1. CdHg$_2$S$_2$Se in #160: BEEF-vdW mean atomic volume 29 Å^3/atom
2. Mo$_2$PbSn$_3$ in #42: GGA-PBEsol mean atomic volume 21 Å^3/atom
3. Li$_3$Na$_3$Po$_2$Te in #44: SCAN mean atomic volume 29 Å^3/atom
4. Pt3Rh in Pm-3m, at 6 GPa: HSE mean atomic volume 14 Å^3/atom
5. Mg2CdZn2Se5 in R3m: PET-OMat-S (machine-learned potential) mean atomic volume 26 Å^3/atom
6. F$_6$RbTa in #225, uniaxial strain ε = -1% along [001]: PET-OMat-S (machine-learned potential) mean atomic volume 27 Å^3/atom
7. Sr2CaPbTe4 in P2/m, +1% uniaxial strain along [001]: GGA-PBEsol mean atomic volume 34 Å^3/atom
8. Hg$_3$MnSe$_4$ in #111: GGA-PBEsol mean atomic volume 27 Å^3/atom
9. Cu$_2$GeTe$_3$ in #44, uniaxial strain ε = -1.5% along [001]: HSE mean atomic volume 27 Å^3/atom
10. M-type LuO$_4$Ta, uniaxial strain ε = -1% along [001]: r²SCAN+rVV10 mean atomic volume 12 Å^3/atom [experiment: unstrained LuO4Ta (P2/c): volume = 11.92 Å³/atom (diffraction)]
11. MgZnS2 in R-3m: LDA mean atomic volume 22 Å^3/atom
12. Rb$_2$ScSe$_4$Y in #10, uniaxial strain ε = +1.2% along [001]: AM05 mean atomic volume 29 Å^3/atom
13. Mg6Tl2N in Fm-3m: r²SCAN+D3(BJ) mean atomic volume 19 Å^3/atom
14. IrLa$_4$Ru in #65: PET-OMat-S (machine-learned potential) mean atomic volume 33 Å^3/atom
15. Zr4N in Pm-3m: r²SCAN mean atomic volume 19 Å^3/atom
16. AgBiO$_2$ in #12: GGA-PBEsol mean atomic volume 18 Å^3/atom
17. CoW$_2$ in #140: AM05 mean atomic volume 14 Å^3/atom
18. BaAg2S2 in P-3m1: PET-MAD-S 1.6 (machine-learned potential) mean atomic volume 24 Å^3/atom [experiment: volume = 23.97 Å³/atom (diffraction)]
19. AlGa$_2$Ge in #123: PET-OMat-S (machine-learned potential) mean atomic volume 19 Å^3/atom
20. In$_2$PbRb$_2$Sn in #99: r²SCAN+rVV10 mean atomic volume 36 Å^3/atom
21. rock-salt InN in Fm-3m: MACE-MPA-0 (machine-learned potential) mean atomic volume 13 Å^3/atom [experiment: InN (P63mc): volume = 15.39 Å³/atom (diffraction)]
22. cubic perovskite CsCaBr3 in Pm-3m, -0.5% uniaxial strain along [001]: CHGNet 0.3.0 (machine-learned potential) mean atomic volume 38 Å^3/atom
23. Cu$_4$P$_{10}$Sn in #160: r²SCAN mean atomic volume 18 Å^3/atom
24. AsBaCu in #194: PET-OMAD-S (machine-learned potential) mean atomic volume 24 Å^3/atom